- Ba2SrCdGe4Si (space group Cm): DFT-HSE06 theoretical band gap 0.00 eV
- CaCN$_2$ (11$\bar{2}$0) surface (space group R$\bar{3}$m), film thickness 5.6 Å: HSE06@PBE theoretical band gap 3.50 eV
- 4H-PbI$_2$, freestanding sheet, 3-layer-thick film: HSE06@PBE theoretical band gap 2.98 eV [expt.: PbI2 (P63mc): optical gap = 2.58 eV (nanostructure, 3 layers, 3 nm, 4 K, exciton photoluminescence peak wavelength)]
- Sn$_3$Si$_5$ (space group P$\bar{4}$3m): r2SCAN+rVV10 theoretical band gap 0.70 eV
- CaSb2, (010) film, about 9 Å thick: HSE06+D3(BJ) theoretical band gap 0.00 eV
- TiPtSiGe (space group Pmc21), (010) surface, 19.6 Å film: DFT-PBE theoretical band gap 0.00 eV
- Pt$_4$Os (10$\bar{1}$1) surface (space group R$\bar{3}$m), film thickness 4.8 Å: DFT (LDA) theoretical band gap 0.00 eV
- Pb$_3$ICl$_5$, freestanding sheet: HSEsol theoretical band gap 3.73 eV